Simulation summary

monoclinic Co4 Ge4 V3 W1 [No. 6] was studied in AM05, where its calculated electronic band gap equals 0.00 eV.

Within DFT-HSE06, tetragonal O4 Pb1 W1 [No. 141] is found to have a density ρ of 7.173 g/cc, an average nearest-neighbor distance of 1.911 angstrom, a cell length a of 7.778 angstrom, a c-axis lattice parameter of 6.964 angstrom and a mean bond length between the Pb site and its 8 nearest neighbours of 2.670 angstrom. When O4 Pb1 W1 (I41/a) is measured, the density is 8.46 g/cm³ (given as specific gravity).

Ga6NP4As [P3m1] was studied in MACE-MPA-0 (machine-learned potential), where its mean atomic volume equals 19.9 Å3/atom.

Pd3GeSe5 [R3] was studied in r²SCAN-L, where its heat of formation equals -0.24 eV atom⁻¹.

tetragonal Cs3 Fe1 Se4 [No. 139] was studied in DFT (LDA) (remark: not the ground state; doubtful: it includes the strain energy of another functional's geometry), where its heat of formation equals -0.58 eV atom⁻¹.

Within WC, matlockite-type BaFBr [No. 129] is found to have a mean atomic volume of 24.1 Å3/atom. Measurements on BaFBr (P4/nmm) find a volume of 25.20 Å³/atom (diffraction).

Within SCAN0, orthorhombic Ga1 In5 P3 Sb3 [No. 25] is found to have a calculated electronic band gap of 1.03 eV.

hexagonal Ag1 Al3 Ni1 Pt1 Zr3 [No. 189] was studied in DFT-PBEsol, where its mean atomic volume equals 17.1 Å3/atom.

Within PET-OMat-S (machine-learned potential), rhombohedral Mg1 O4 V2 [No. 160] (remark: not the ground state) is found to have a wavenumber of the lowest-lying optical phonon at the Brillouin zone centre (negative if imaginary) of 158.4 1/cm.

trigonal As1 Ga2 In2 N3 [No. 156] was studied in DFT-r2SCAN, where its cell length a equals 3.568 angstrom, its c-axis lattice parameter equals 11.70 angstrom, its density ρ equals 6.257 g/cc, its average nearest-neighbor distance equals 2.069 angstrom, its d_min(N–first shell) equals 1.937 angstrom and its distance from nitrogen to the furthest atom in its first coordination sphere equals 2.184 angstrom.

In3GaSe3S [R3m] was studied in SevenNet-l3i5+D3(BJ) (machine-learned potential), where its second-order elastic constant C44 equals 7.18 GPa and its Poisson's ratio (Voigt–Reuss–Hill average) equals 0.323.

Within LAK, trigonal Al2 Ga1 O6 Sc1 [No. 164] (on the lattice of ScInAl2O6) is found to have a calculated direct gap Eg,dir of 3.586 eV.

monoclinic Ag2 Cu1 Ni5 Ru4 [No. 8] (Cm order with 22% unlike pairs) was studied in r²SCAN+rVV10 (remark: doubtful: it includes the strain energy of another functional's geometry), where its energy difference ΔE with respect to the Cm arrangement having 44% dissimilar-atom pairs equals -1.303 meV atom⁻¹.

monoclinic Cr1 Mn5 Mo4 Ni2 [No. 12] was studied in DFT-PBEsol, where its mean atomic volume equals 12.0 Å3/atom.

Within BEEF-vdW, UNi2In [Fm-3m] is found to have an electronic density of states near the Fermi level (within about 0.2 eV) of 1.731 states/eV per atom and a mean carrier speed at the Fermi energy of 1.661 10⁵ m/s.

Within DFT-HSE06, trigonal Ce1 Cs2 I6 [No. 164] is found to have a calculated electronic band gap of 1.77 eV.